| Crystal | Space group | System | measured | Functional | Remark | Mean atomic volume [Å³ per atom] |
|---|---|---|---|---|---|---|
| monoclinic Au2HgSiS3Te | Cm | - | - | SCAN+rVV10 | - | 24.1 |
| CdHg3Te4 | Amm2 | - | - | SG4 | - | 34.5 |
| In3AuSb4 | I-42m | - | - | HSE06 | - | 33.6 |
| rhombohedral NaScBi2O6 | R3 | ε_biax = +1.5% in the (0001) plane | - | MACE-MPA-0 (machine-learned potential) | - | 14.8 |
| monoclinic ScCuAl2 | C2/m | - | - | r2SCAN | - | 16.1 |
| orthorhombic SnSi2 | Imma | ε_biax = -1.5% in the (001) plane | - | GFN1-xTB (tight binding) | - | 24.4 |
| Rh3Pt6ZnCd2 | C2/m | - | - | PBEsol | - | 14.9 |
| AlBNP | Pmc21 | +3% biaxial strain in the (100) plane | - | PET-OMat-S+D3(BJ) (machine-learned potential) | - | 11.9 |
| Hg2Cd3S4Se | R3m | - | - | PBEsol | - | 25.6 |
| orthorhombic Nb3In | Cmmm | - | Nb3In (Pm-3n): volume = 18.64 Å³/atom (diffraction) | PET-OMat-S (machine-learned potential) | - | 19.3 |
| monoclinic CuPt2Si | C2/m | - | - | MACE-MPA-0 (machine-learned potential) | doubtful: it relaxed to a cell whose proportions differ from the given one's by over 8% | 14.0 |
| tetragonal ordered Cs0.5Rb0.5LiSe | P4mm | - | - | PBEsol | - | 27.0 |
| tetragonal Rb2CdGeSe4 | I-42m | - | - | PBEsol | - | 28.7 |
| L21 NbRu2Al | - | +0.8% uniaxial strain parallel to [001] | unstrained NbRu2Al (Fm-3m): volume = 14.43 Å³/atom (diffraction) | LDA | - | 14.2 |
| cubic Mg2Si | - | - | volume = 21.34 Å³/atom (diffraction) | revTPSS | - | 21.2 |
| tetragonal HfW2VC4 | I4/mmm | - | - | r2SCAN | - | 10.5 |
| half-Heusler HfIrSb | F-43m | - | - | HSE06 | - | 20.5 |
| tetragonal Na2HgSiS4 | I-42m | - | - | HISS | - | 24.0 |
| monoclinic RbSiH2 | C2 | ε_biax = +2% in the (100) plane | - | PBEsol | - | 23.7 |
| hexagonal YAgP | P-6m2 | - | - | r2SCAN | - | 20.1 |
| As4Te4SeS | P2/m | - | - | HSE06+D3(BJ) | - | 24.1 |
| triclinic Hg2AsI2 | P-1 | at 4 GPa | - | PET-MAD-S 1.6+D3(BJ) (machine-learned potential) | - | 28.9 |
| monoclinic SOI2 | P21/m | - | - | HSE06+D3(BJ) | - | 29.4 |
| tetragonal Co2ZrGe2 | I4/mmm | ε_biax = -1.6% in the (110) plane | - | PET-OMat-S (machine-learned potential) | - | 14.5 |